[DFT (r2SCAN)] CaZrO3 (R-3c): formation energy = -3.6 eV/atom; vs experiment: CaZrO3 (Pnma): formation enthalpy -1776 kJ/mol (powder, 298.15 K, hydrofluoric acid solution calorimetry)
[SevenNet-0 (machine-learned potential)] Y2CN2O2 (P-3m1): formation energy = -2.2 eV/atom
[BEEF-vdW] YScAu2Ge2 (P3m1): formation energy = -0.7 eV/atom
[DFT (r2SCAN)] Rb2LiInBr2Cl4 (P-1): formation energy = -1.9 eV/atom
[DFT (r2SCAN)] MgY2Zn (Fm-3m): formation energy = -0.2 eV/atom
[PET-MAD-S 1.6 (machine-learned potential)] Ta2As (P-62m): formation energy = -0.4 eV/atom
[hybrid DFT (HSE06)] GaAlO3 (Pmn21): formation energy = -2.4 eV/atom
[MACE-MPA-0 (machine-learned potential)] Zr2NiGe (P21/m): formation energy = -0.7 eV/atom
[SCAN] TaPt2SSe5 (P3m1) (remark: doubtful: it includes the strain energy of another functional's geometry): formation energy = -0.6 eV/atom
[vdW-DF3-opt1] SrMgSn3 (I-4m2): formation energy = -0.4 eV/atom
[rev-vdW-DF2] TlGaCl3F3 (P1) (remark: doubtful: it includes the strain energy of another functional's geometry): formation energy = -1.6 eV/atom
[DFT (PBEsol)] Mg3TaNb2Pt6 (Cmmm): formation energy = -0.8 eV/atom
[MACE-MPA-0 (machine-learned potential)] MgAg2PbSe4 (I-42m): formation energy = -0.4 eV/atom
[DFT (PBEsol)] PbRu2O6 (P-31m): formation energy = -1.1 eV/atom
[DFT (PBEsol)] CaLaSe2 (P4/mmm): formation energy = -2.0 eV/atom
[DFT (LDA)] AgAuAs2O4 (Pm): formation energy = -0.9 eV/atom